Calculated properties

tetragonal palladium difluoride; r2SCAN; volume 14.0 Å³/atom [measured: volume 13.64 Å³/atom (diffraction)]
cubic Ti₃VRu₈Ge₄ [Pm-3m], double counting: fixed, bands: r2scan, kelvin: 600; r2SCAN+DMFT at 600 K with a fixed double counting; magnetic-ion contribution to the states at the poorer edge of the DMFT gap (0 if there is no gap or a wide band sets it) 0.00 %